Simulation summary

Task: estimate the DFT-HSE06 result for MgSe2 (R-3m, #166) (biaxial ε∥ = +3.6%, (0001) plane).
Answer: theoretical minimum direct energy gap 1.249 eV, strain energy 17.52 meV per atom and average of the two in-plane principal stresses (tension taken as positive) 2.964 GPa

Q: What does HLE16 give for Ga3B4P7 (I-4m2, #119)?
A: The theoretical minimum direct energy gap is 1.221 eV.

Task: estimate the r2SCAN+rVV10 result for BaSnO3 (C2/m).
Answer: theoretical minimum direct energy gap 2.913 eV
Experiment gives BaSnO3 (cubic perovskite, Pm-3m) a smallest direct gap of 3.5 eV (approximate).

Task: estimate the DD-RSH-CAM result for SnLaSbS6 (P312, #149).
Answer: theoretical minimum direct energy gap 2.083 eV

Task: estimate the HISS result for ZnLuAsO (R-3m, #166).
Answer: theoretical minimum direct energy gap 1.449 eV

Q: What does DFT-HSE06 give for HgLi2SiS3Se (Cm, #8)?
A: The theoretical minimum direct energy gap is 2.869 eV.

Task: estimate the r2SCAN+D3(BJ) result for ZrS3 (P21/m, #11) (+1.5% [100] uniaxial strain).
Answer: theoretical minimum direct energy gap 1.529 eV
In the lab, unstrained ZrS3 (ZrSe3 type, P21/m) shows a smallest direct gap of 2.57 eV (single crystal, E perpendicular to b, optical absorption).

Task: estimate the PBE0-1/3 result for 10H-SiC (P3m1, #156) (-1% [0001] uniaxial strain).
Answer: theoretical minimum direct energy gap 5.517 eV
When unstrained SiC (3C, F-43m) is measured, the smallest direct gap is 6.0 eV (298 K).

Q: What does SCAN give for CsNa2As (Fm-3m)?
A: The theoretical minimum direct energy gap is 1.151 eV.

Q: What does r2SCAN+D3(BJ)+SOC give for PtSnTiS6 (R3, #146) (at p = 8 GPa) (remark: doubtful: the gap is so narrow that the bands may be crossed or inverted)?
A: The theoretical minimum direct energy gap is 0.410 eV.

Task: estimate the M11 result for ZnMgO2 (Pmmn, #59).
Answer: theoretical minimum direct energy gap 11.24 eV
Experiment gives ZnMgO2 (alloy, P63mc) a band gap of 4.5 eV (film).

Q: What does DD-RSH-CAM give for ZnSr2O2Br2 (C2/m, #12)?
A: The theoretical minimum direct energy gap is 6.570 eV.